PBEsol run on CoPtNi2Al4 (P4mm, no. 99) (remark: without LO-TO splitting) finished: ω_max(Γ) = 386 cm-1
SevenNet-0 (machine-learned potential) run on Mg4Rh2NiAu (R-3m, no. 166) finished: bulk elastic modulus = 107 GPa
HSE06 run on L1₂-ordered Pt3Ag (remark: doubtful) finished: mean density of states in a window of roughly ±0.2 eV centred on EF = 0.550 states/eV per atom
HSE06 run on Cd4SSe2Te (P4/mmm, no. 123) finished: mean density of states in a window of roughly ±0.2 eV centred on EF = 0.060 states/eV per atom
PBEsol run on Ta2NiAs (P2_1/m, no. 11) finished: E_f = -0.5 eV atom⁻¹
PBEsol+SOC run on WCo2Ni (P4/mmm, no. 123) (remark: doubtful: the average over energy may be far from the value at the Fermi level itself, and can even change the other way) finished: mean density of states in a window of roughly ±0.2 eV centred on EF = 0.532 states/eV per atom
PBEsol run on Pt16ZrBi (C2/m) finished: elastic Debye temperature θD = 254.4 K
HSE06 run on Mg6OsS6O2 (I4/mmm) finished: net magnetic moment μ = 0.1 μ_B/atom
LDA run on CaZnCdSO6 (R3, no. 146) finished: hole eff. mass (directional harmonic avg.) = 4.917 m_e
LDA run on AuTlI4 (C2/m, no. 12) finished: atomic volume = 36 Å³/atom
PBEsol run on Rb3FeH6 (Fm-3m, no. 225) finished: bulk elastic modulus = 25 GPa
r2SCAN+D3(BJ) run on C14H8S2 (P2_1/c, no. 14) finished: theoretical Eg (direct) = 2.809 eV [measured: optical gap = 3.25 eV (powder, absorption edge in diffuse reflectance)]
HSE06 run on SrSbAsO6 (P-31m, no. 162) finished: theoretical Eg (direct) = 4.734 eV
MS2 run on Mg5SSe4 (Immm) finished: hole eff. mass (directional harmonic avg.) = 0.601 m_e
r2SCAN run on FePt4Zn (P4/mmm, no. 123), -3% equibiaxial strain in (001) finished: atomic volume = 14 Å³/atom
HSE06+D3(BJ) run on C6H8B2O4 (P-1) finished: electron band mass = 1.56 m_e
PET-MAD-S 1.6 (machine-learned potential) run on SrBaSb (I4/mmm, no. 139) finished: bulk elastic modulus = 29 GPa
LDA run on Mg2Ag3Cd3 (P-6m2, no. 187), +1.6% strain along the [1-100] axis, no transverse cell relaxation finished: mean density of states in a window of roughly ±0.2 eV centred on EF = 0.307 states/eV per atom
PBEsol run on FrLiHgTe2 (I-4m2, no. 119) finished: elastic stiffness constant C13 = 13.90 GPa, elastic stiffness constant C33 = 28.47 GPa, elastic stiffness constant C44 = 12.61 GPa, median optical excitation energy = 3.791 eV, Poisson's ratio (Hill) = 0.255, polycrystalline longitudinal sound velocity = 2.336 km s⁻¹
HSE06 run on PdNiCuSb (Pmmm, no. 47) finished: transverse wave speed cT in a polycrystalline solid = 2.043 km s⁻¹, elastic Debye temperature θD = 281.4 K
PBEsol run on TiNi2Si6 (P-3m1, no. 164), -1% equibiaxial strain in (0001) finished: mean density of states in a window of roughly ±0.2 eV centred on EF = 0.391 states/eV per atom, E_strained − E_unstrained = 2.967 meV per atom, half-trace of the in-plane stress tensor (compression negative) = -3.243 GPa
PBEsol run on Mg4SSe2Te (Fmm2, no. 42) finished: atomic volume = 27 Å³/atom
PET-OMat-S (machine-learned potential) run on RuNi2Pt2Pd (I4mm, no. 107) finished: atomic volume = 14 Å³/atom
PET-OMat-S (machine-learned potential) run on Nb3CrC2N2 (P3m1, no. 156) finished: elastic stiffness constant C44 = 55.01 GPa, Poisson's ratio (Hill) = 0.327, polycrystalline longitudinal sound velocity = 7.174 km s⁻¹, transverse wave speed cT in a polycrystalline solid = 3.637 km s⁻¹, elastic Debye temperature θD = 553.6 K